Simulation summary

DFT (r2SCAN) run on N7 Ti8 (space group Fm-3m, no. 225) finished: net magnetic moment μ = 0.00 μ_B/atom
DFT (r2SCAN) run on Au2 K1 Na1 O4 (space group C2/m, no. 12) finished: crystallographic density D_x = 7.26 g/cm³, formation energy ΔE_cp relative to the most competing phases = 22 meV atom⁻¹, cohesion energy = 3.38 eV per atom
r2SCANh run on zircon-type TaBO4 finished: E_f = -2.95 eV per atom
DFT (r2SCAN) run on pseudo-scheelite CsReO4 finished: B_0 = 16 GPa
r2SCAN+rVV10 run on LiMg4Ru2H13 (space group P63/mmc) finished: B_0 = 68 GPa
DFT (r2SCAN) run on O4 Pt1 Ti1 (space group P2_1/m, no. 11) finished: B_0 = 137 GPa
DFT (r2SCAN) run on Co2 Fe3 Se13 (space group P2_1/m, no. 11) finished: volume per atom = 18.6 Å³ per atom
rev-vdW-DF2 run on tetragonal YC2 (space group I4/mmm) finished: volume per atom = 13.7 Å³ per atom [experimental value: volume 13.95 Å³/atom (diffraction)]